Simulation summary

crystal & space group & theory & energy of formation [eV/atom] & measured \\
\hline
Ag$_5$Sb$_2$ & R$\bar{3}$m, No. 166 & rev-vdW-DF2 & 0.1 & - \\
MoCu$_3$O$_6$ & Pa$\bar{3}$, No. 205 & r²SCAN+U & -1.2 & - \\
rutile SnO$_2$ & - & r²SCAN+rVV10 & -2.0 & formation enthalpy = -577.6 kJ/mol, or -1.995 eV/atom (tetragonal, 298.15 K) \\
NbInCl$_3$ & R$\bar{3}$, No. 148 & r²SCAN+rVV10 & -1.3 & - \\
Ta$_2$Ca$_2$O$_6$F & Fd$\bar{3}$m, No. 227 & DFT-PBEsol & -3.1 & - \\
GaZnSbTe & R3m, No. 160 & r²SCAN+rVV10 & -0.3 & - \\
Ag3SbS3 & P21/c & r²SCAN+rVV10 & -0.2 & Ag3SbS3 (R3c): formation enthalpy = -141 kJ/mol (powder, 298 K, EMF with solid electrolyte) \\
ordered Mg$_{0.25}$Hg$_{0.75}$ & Pm$\bar{3}$m, No. 221 & DFT (r2SCAN) & -0.1 & - \\
Pb$_2$RbCs$_3$Ge$_2$ & C2, No. 5 & DFT (r2SCAN) & -0.3 & - \\
Nb$_3$Ta$_3$Ce$_2$S$_{12}$ & R32, No. 155 & DFT (r2SCAN) & -1.6 & - \\
Y$_6$Li$_2$N$_7$ & R$\bar{3}$m, No. 166 & DFT (r2SCAN) & -1.6 & - \\
Hf$_4$LiS$_7$ & R3m, No. 160 & r²SCAN+rVV10 & -1.7 & - \\
Li$_2$Si$_2$O$_5$ & P2$_1$/c, No. 14 & DFT (r2SCAN) & -2.8 & Li2Si2O5 (phase not stated): formation enthalpy = -586.8 kcal/mol (single crystal, 298 K) \\
γ'-MoC & - & DFT (r2SCAN) & 0.1 & MoC (simple hexagonal, P-6m2): formation enthalpy = -8.4 kJ/mol (298 K) \\
MnCmO$_3$ & Pnma, No. 62 & DFT (r2SCAN) & -2.9 & - \\
RuThH$_2$ & P$\bar{6}$m2, No. 187 & DFT (r2SCAN) & -0.1 & - \\